compound & symmetry & functional & remark & result & experiment \\
\hline
KTiTe$_2$ & R$\bar{3}$m & r2SCAN meta-GGA & the magnetic order is undecided & maximum local magnetic moment 0.96 Bohr magnetons; J$_s$ 0.00 T; abs((N_↑ − N_↓)/(N_↑ + N_↓)) at E$_F$ 0.00 %; energy of the lowest non-ferromagnetic order relative to the ferromagnetic state 0.0 meV per magnetic atom & - \\
CrXeF6 & P21/c & r²SCAN+rVV10 & - & maximum local magnetic moment 1.54 Bohr magnetons; J$_s$ 0.00 T; energy of the lowest non-ferromagnetic order relative to the ferromagnetic state -3 meV per magnetic atom & - \\
MgScNb$_3$VN$_6$ & P6$_3$22 & DFT (PBEsol) & - & maximum local magnetic moment 0.91 Bohr magnetons; J$_s$ 0.10 T; abs((N_↑ − N_↓)/(N_↑ + N_↓)) at E$_F$ 92 %; energy of the lowest non-ferromagnetic order relative to the ferromagnetic state 16 meV per magnetic atom & - \\
V$_7$O$_8$ & I$\bar{4}$2m & r2SCAN meta-GGA & - & maximum local magnetic moment 1.93 Bohr magnetons; J$_s$ 0.00 T; abs((N_↑ − N_↓)/(N_↑ + N_↓)) at E$_F$ 0.00 %; energy of the lowest non-ferromagnetic order relative to the ferromagnetic state -323 meV per magnetic atom & - \\
Ag3RuCl6 & R3 & r²SCAN+rVV10 & - & maximum local magnetic moment 0.69 Bohr magnetons; J$_s$ 0.00 T; energy of the lowest non-ferromagnetic order relative to the ferromagnetic state -3 meV per magnetic atom & - \\
NiCr$_3$O$_6$ & R$\bar{3}$m & r²SCAN+U & the magnetic order is undecided & maximum local magnetic moment 2.35 Bohr magnetons; J$_s$ 0.66 T; abs((N_↑ − N_↓)/(N_↑ + N_↓)) at E$_F$ 100 %; energy of the lowest non-ferromagnetic order relative to the ferromagnetic state -3 meV per magnetic atom & - \\
Mg$_2$CrBi & Cmcm & r²SCAN+rVV10 & - & maximum local magnetic moment 3.20 Bohr magnetons; J$_s$ 0.00 T; abs((N_↑ − N_↓)/(N_↑ + N_↓)) at E$_F$ 0.00 % & - \\
CoGa$_2$Se$_3$ & C2/m & r²SCAN+rVV10 & - & maximum local magnetic moment 1.39 Bohr magnetons; J$_s$ 0.00 T; abs((N_↑ − N_↓)/(N_↑ + N_↓)) at E$_F$ 0.00 %; energy of the lowest non-ferromagnetic order relative to the ferromagnetic state -101 meV per magnetic atom & - \\
FeNbTe$_2$ & P3m1 & r2SCAN meta-GGA & - & maximum local magnetic moment 1.90 Bohr magnetons; J$_s$ 0.00 T; abs((N_↑ − N_↓)/(N_↑ + N_↓)) at E$_F$ 0.00 %; energy of the lowest non-ferromagnetic order relative to the ferromagnetic state -27.2 meV per magnetic atom & - \\
CaTi5Ag & Cmc21 & r2SCAN meta-GGA & the magnetic order is undecided & maximum local magnetic moment 0.75 Bohr magnetons; J$_s$ 0.00 T; abs((N_↑ − N_↓)/(N_↑ + N_↓)) at E$_F$ 0.00 % & - \\
Fe$_5$AgSe$_2$ & P4mm & r²SCAN+rVV10 & - & maximum local magnetic moment 3.09 Bohr magnetons; J$_s$ 0.84 T; abs((N_↑ − N_↓)/(N_↑ + N_↓)) at E$_F$ 45 %; energy of the lowest non-ferromagnetic order relative to the ferromagnetic state -32 meV per magnetic atom & - \\
Heusler ScCo$_2$Sn & - & r2SCAN meta-GGA & - & maximum local magnetic moment 1.31 Bohr magnetons; J$_s$ 0.00 T; abs((N_↑ − N_↓)/(N_↑ + N_↓)) at E$_F$ 0.00 %; energy of the lowest non-ferromagnetic order relative to the ferromagnetic state -57.5 meV per magnetic atom & ordered moment 0.55 μB (for Co, magnetization at 5 K), saturation moment per atom 0.255 μB (at 4.2 or 5 K) \\
NaRuO3 & R-3 & r2SCAN meta-GGA & - & maximum local magnetic moment 1.40 Bohr magnetons; J$_s$ 0.00 T; energy of the lowest non-ferromagnetic order relative to the ferromagnetic state -207 meV per magnetic atom & - \\
InRuO$_4$ & P2/c & r2SCAN meta-GGA & - & maximum local magnetic moment 1.40 Bohr magnetons; J$_s$ 0.00 T; energy of the lowest non-ferromagnetic order relative to the ferromagnetic state -81.8 meV per magnetic atom & - \\
Sr$_6$C & C2/m & r2SCAN meta-GGA & the magnetic order is undecided & maximum local magnetic moment 0.05 Bohr magnetons; J$_s$ 0.02 T; abs((N_↑ − N_↓)/(N_↑ + N_↓)) at E$_F$ 19 % & - \\
GaCrGeS$_5$ & P1 & r²SCAN+rVV10 & the magnetic order is undecided & maximum local magnetic moment 2.77 Bohr magnetons; J$_s$ 0.21 T; energy of the lowest non-ferromagnetic order relative to the ferromagnetic state 0.0 meV per magnetic atom & - \\
Zn$_3$O$_2$Te & P1 & r²SCAN+rVV10 & - & maximum local magnetic moment 0.12 Bohr magnetons; J$_s$ 0.01 T; abs((N_↑ − N_↓)/(N_↑ + N_↓)) at E$_F$ 28 % & - \\
VMo$_4$N$_6$ & P6$_3$22 & r2SCAN meta-GGA & - & maximum local magnetic moment 1.60 Bohr magnetons; J$_s$ 0.00 T & - \\
YMn3Ga2 & P6/mmm & r2SCAN meta-GGA & - & maximum local magnetic moment 3.63 Bohr magnetons; J$_s$ 0.00 T; abs((N_↑ − N_↓)/(N_↑ + N_↓)) at E$_F$ 0.00 %; energy of the lowest non-ferromagnetic order relative to the ferromagnetic state -83 meV per magnetic atom & - \\
SrHf$_2$CoP$_4$ & P2$_1$/m & r2SCAN meta-GGA & the magnetic order is undecided & maximum local magnetic moment 0.47 Bohr magnetons; J$_s$ 0.03 T; abs((N_↑ − N_↓)/(N_↑ + N_↓)) at E$_F$ 3 %; energy of the lowest non-ferromagnetic order relative to the ferromagnetic state 0.0 meV per magnetic atom & - \\
NiAs-type TiSe & P6$_3$/mmc & r2SCAN meta-GGA & - & maximum local magnetic moment 1.02 Bohr magnetons; J$_s$ 0.00 T; abs((N_↑ − N_↓)/(N_↑ + N_↓)) at E$_F$ 0.00 %; energy of the lowest non-ferromagnetic order relative to the ferromagnetic state -57 meV per magnetic atom & - \\
NiAs-type VTe & - & HSE06+D3 & - & maximum local magnetic moment 2.56 Bohr magnetons; J$_s$ 0.00 T; energy of the lowest non-ferromagnetic order relative to the ferromagnetic state -177 meV per magnetic atom & - \\
Pa$_2$CrSi$_2$ & Cmmm & r2SCAN meta-GGA & - & maximum local magnetic moment 2.96 Bohr magnetons; J$_s$ 0.00 T; abs((N_↑ − N_↓)/(N_↑ + N_↓)) at E$_F$ 0.00 %; energy of the lowest non-ferromagnetic order relative to the ferromagnetic state -57 meV per magnetic atom & - \\
LiAg4Fe3F14 & R-3m & r2SCAN meta-GGA & the magnetic order is undecided & maximum local magnetic moment 3.94 Bohr magnetons; J$_s$ 0.20 T; energy of the lowest non-ferromagnetic order relative to the ferromagnetic state -63 meV per magnetic atom & - \\